Computed values

[PBEsol] (100) BeAg₂SnS₄ surface (I4̄2m), 5.2 Å film: ionization energy = 5.45 eV
[r²SCAN] PdSnF₆ (P3̄1c), chromium atom occupying a palladium lattice site, 1 in 6: lattice constant a = 5.094 Å, lattice constant c = 9.802 Å, mean distance from the doped site to its 6 nearest neighbours = 1.937 Å, change in volume per atom = -0.970 %
[LDA] La2Y2PtCu3 (Pmm2): density of states within about 0.4 eV of the Fermi level = 0.884 states/eV per atom
[r²SCAN] BaNb4O6 (Cmmm), C substituting for O (4-fold site), 1 in 18: density of states within about 0.4 eV of the Fermi level = 0.282 states/eV per atom
[mBEEF] MgPd₅Te (P4/mmm), neutral magnesium vacancy, 28-atom cell: density of states within about 0.4 eV of the Fermi level = 0.384 states/eV per atom
[LC-ωPBE] orthorhombic GdAlO₃: computed widest gap near the Fermi level = 12.27 eV, computed gap between filled and empty levels = 12.27 eV, largest spin moment on one atom = 6.916 μB; vs expt.: optical gap = 7.08 eV (host exciton energy), ordered moment = 6.1 μB (for Gd, below 0.83 of the Néel temperature, neutron diffraction)
[r²SCAN] Pd₆Ag₅Sn (P2/m), neutral silver antisite on the palladium site (next to 6 Ag, 4 Pd and 2 Sn), 24-atom cell: mean outward shift of the defect site's first shell of neighbours = 0.016 Å, largest shift of a host atom = 0.085 Å
[PBEsol] Cs₂WBr₆ (Fm3̄m): volume = 32.6 Å³/atom; vs expt.: volume = 34.34 Å³/atom (diffraction)